DFT results

crystal  space group  case  measured  functional  remark  highest Γ-point phonon frequency [cm⁻¹]
InSbTe4  C2/m  -  -  SevenNet-l3i5 (machine-learned potential)  without LO-TO splitting  136
strontium zinc oxide SrZn2O3  Immm, orthorhombic  -  -  PBEsol  without LO-TO splitting  580
PbAt2  P6_3mc, hexagonal  uniaxially strained by +2.4% along [11-20]  -  r²SCAN+rVV10  without LO-TO splitting  109
TaRh2  Cmcm  -1.2% biaxial strain in the (010) plane  -  r2SCAN  without LO-TO splitting  236
In2Ga2PSbAs2  Pm  -  -  PET-OMat-S (machine-learned potential)  without LO-TO splitting  295
ZrV4W  F-43m  -  -  SevenNet-l3i5 (machine-learned potential)  without LO-TO splitting  278
YZnSn2  P4/nmm  -1% biaxial strain in the (001) plane  -  MACE-MPA-0 (machine-learned potential)  without LO-TO splitting  175
strontium calcium bismuth sulfide Sr2Ca2Bi2S  I4/mmm, tetragonal  uniaxially strained by -3% along [001]  -  r2SCAN  without LO-TO splitting  384
indium aluminum telluride InAlTe3  P2_1/m, monoclinic  [010]–[001] shear strain: +2.4%  -  r²SCAN+D3(BJ)  without LO-TO splitting  398
Hf3Se2  I4/mmm  -  -  rVV10  without LO-TO splitting  184
cadmium mercury zinc telluride CdHgZn6Te8  P3m1, trigonal  -  -  PBEsol  without LO-TO splitting  198
Mo-Pt-Ni compound Mo2PtNi  Pmmm, orthorhombic  -  -  BEEF-vdW  without LO-TO splitting  244
V7Cr  I4/mmm  +3% biaxial strain in the (001) plane  -  PET-MAD-S 1.6 (machine-learned potential)  without LO-TO splitting  264
Co-Al compound Co7Al  Fm-3m, cubic  -  -  PET-OMat-S (machine-learned potential)  without LO-TO splitting  364
Zn2GeTe4  I-42m  -  -  MACE-MPA-0 (machine-learned potential)  without LO-TO splitting  207
barium strontium silver sulfide Ba3SrAg4S6  Cm, monoclinic  lattice parameters set to Ba3SrAg4Se6 values  -  r2SCAN  without LO-TO splitting  234
lanthanum cadmium silicide La2CdSi2  Immm, orthorhombic  -  -  PBEsol  without LO-TO splitting  339
Ti2TaAl3  Cmmm  -  -  r2SCAN  without LO-TO splitting  326
NbMoSSe3  P3m1, trigonal  -  -  rVV10  without LO-TO splitting  392
SrTa2O6  C2/m  -  -  PBEsol  without LO-TO splitting  843
ordered CdS0.6Se0.4  I-4m2, tetragonal  uniaxially strained by -2% along [001]  -  PBEsol  without LO-TO splitting  275
Pd3Si  Pm-3m  on the lattice of Ni3Si  -  HSE06  without LO-TO splitting  446
Sr2MnSO6  Fm-3m, cubic  -  -  r2SCAN  not the ground state; without LO-TO splitting  723
1T-PtS2  -  [1-100]–[0001] shear strain: +2.25%  PtS2 (P-3m1): highest zone-centre phonon = 343 cm⁻¹ (film, Raman)  GFN1-xTB (tight binding)  doubtful: it relaxed to a cell whose proportions differ from the given one's by over 8%; without LO-TO splitting  315
ZrTeH2  R3m  -  -  MACE-MPA-0 (machine-learned potential)  without LO-TO splitting  1084
Ag-In compound Ag2In  Cmcm, orthorhombic  (001) plane strained biaxially by -1.5%  -  HSE06  without LO-TO splitting  151
hexagonal MoP  -  [11-20]–[0001] shear strain: +1.2%  unstrained MoP (P-6m2): highest zone-centre phonon = 409 cm⁻¹ (single crystal, Raman at room temperature)  HSE06  without LO-TO splitting  432
Cd-Au-Sn compound CdAuSn  F-43m, cubic  lattice parameters set to AgAuSn values  -  r2SCAN  without LO-TO splitting  136
Ba-Au compound Ba2Au  P-3m1, trigonal  [11-20]–[0001] shear strain: +1.5%  -  PET-OMat-S (machine-learned potential)  without LO-TO splitting  93
cesium cadmium arsenide CsCdAs  P4/nmm, tetragonal  -  -  PET-MAD-S 1.6 (machine-learned potential)  without LO-TO splitting  163
Sr2SbBr  R-3m, rhombohedral  -  -  PBEsol  without LO-TO splitting  137
rucklidgeite (PbBi2Te4)  -  -  -  rVV10  without LO-TO splitting  131